Calculated properties

Ga3Al2InSb6 (Cm)
functional: DFT-PBEsol
remark: doubtful: the cells may differ in a second way, such as a distortion that only some of them made, so their differences needn't come from the stated change
volume per atom: 23.5 Å³/atom

CuInSe2 (copper indium selenide) (Pmn21), (100)-oriented surface, t_film = 6.2 Å
functional: PBE+D3
ionization energy: 4.79 eV
measured: CuInSe2 (I-42d): ionisation energy 5.65 eV (single crystal, (011) face, photoelectron spectroscopy)

Lu3ScS4 (Pm-3m)
functional: DFT-PBE
ΔHf: -1.84 eV atom⁻¹

In6N5P (P3m1), tin at the indium position (site 6 of 6), Sn doping level: 16.7%
functional: TPSS
density of states within about 0.4 eV of the Fermi energy: 0.152 states/eV per atom

TaGa3 (I4/mmm), (100)-oriented surface, t_film = 9.5 Å
functional: DFT-PBEsol
calculated bandgap energy: 0.00 eV

GaAlWO6 (P-421m), (100)-oriented surface, t_film = 9.2 Å
functional: DFT-PBEsol
conduction band minimum below the vacuum level: 6.18 eV

Si8C7Ge (Pm), gallium at the silicon position (site 1 of 8), 1 out of 16
functional: GFN1-xTB (tight binding)
density of states within about 0.4 eV of the Fermi energy: 0.021 states/eV per atom

MgZnCl4 (C2/m), In substituting for Mg, under +1.6% of biaxial strain in the (100) plane ({0001} on the underlying hexagonal axes), 1 in 6
functional: PBE+D3(BJ)
cell length a: 11.90 Å
unit cell dimension b: 3.647 Å
lattice parameter c: 6.310 Å
mean distance between the dopant and its 6 nearest neighbours: 2.727 Å
change in average atomic volume: 0.808 %

Be2GaTi3 (P-3m1)
functional: DFT-r2SCAN
ρ_calc: 4.681 g/cm³
mean nearest-neighbour (NN) spacing: 2.569 Å
cell length a: 4.257 Å
lattice parameter c: 5.230 Å
average distance from Be to its 8 nearest neighbors: 2.599 Å
average distance from Ga to its 8 nearest neighbors: 2.634 Å

InGaN2 (Pmn21), (100)-oriented surface, t_film = 10.2 Å
functional: DFT-PBE
calculated bandgap energy: 0.75 eV
measured: In0.5Ga0.5N (alloy, wurtzite, P63mc): band gap 1.75 eV (film, 295 K, optical absorption)

PdAuSn8 (C222)
functional: MACE-MPA-0 (machine-learned potential)
volume per atom: 25.4 Å³/atom

O3-sodium chromium oxide, fluorine at the oxygen position, 1 out of 14
functional: DFT-PBEsol
remark: not the ground state
cell length a: 3.012 Å
lattice parameter c: 15.84 Å
mean distance between the dopant and its 3 nearest neighbours: 2.237 Å
change in average atomic volume: 1.870 %

Ge3Si5 (R3m), neutral vacancy on the germanium sublattice (site 2 of 3), germanium-rich, 32 atoms/cell
functional: MACE-MPA-0 (machine-learned potential)
formation energy: 2.42 eV

RuIr (R-3m)
functional: PW91
volume per atom: 14.2 Å³/atom

tetragonal perovskite lead titanium oxide, gallium at the lead position, 1 out of 6
functional: DFT-PBE
remark: doubtful: it includes the strain energy of another functional's geometry
substitution energy E_sub: 0.55 eV

rutile germanium oxide, (110)-oriented surface, t_film = 12.5 Å
functional: DFT-r2SCAN
remark: doubtful: it includes the strain energy of another functional's geometry
surface formation energy: 1.20 J/m^2

InAl2P2As (P3m1), tin at the indium position, 1 out of 4
functional: DFT-PBE
remark: doubtful
cell spin magnetic moment: 0.442 μB
maximum site-projected spin moment: 0.052 μB

baddeleyite-type NbNO (P21/c), (010) surface, 10.0 Å film
functional: HSE06@PBE
conduction band minimum below the vacuum level: 1.90 eV

Mn2ZnS3 (Immm), (001)-oriented surface, t_film = 16.0 Å
functional: HSE03
remark: not the ground state
maximum site-projected spin moment: 4.331 μB

α-quartz silicon dioxide, (0001)-oriented surface, t_film = 5.5 Å
functional: PET-OMat-S (machine-learned potential)
surface formation energy: 2.23 J/m^2
measured: SiO2 (quartz, P3121): mean surface energy 0.78 J/m² (powder)

Ge4Te3Se (R3m)
functional: optB88-vdW
ΔHf: -0.17 eV atom⁻¹

Nb2O5 (niobia) (Cm)
functional: r2SCAN+D3(BJ)-ATM
remark: doubtful: it includes the strain energy of another functional's geometry
ΔHf: -2.84 eV atom⁻¹
measured: Nb2O5 (phase not stated): formation enthalpy -463.2 kcal/mol (298 K)

Mg5ZnO6, thin (100)-oriented layer, ~13 Å thick, outermost Mg replaced by Cd
functional: DFT-PBEsol
ionization energy: 4.78 eV

MgO (magnesia), thin (110)-oriented layer, ~10 Å thick, outermost Mg replaced by Zn
functional: DFT-HSE06
calculated Eg (direct): 2.671 eV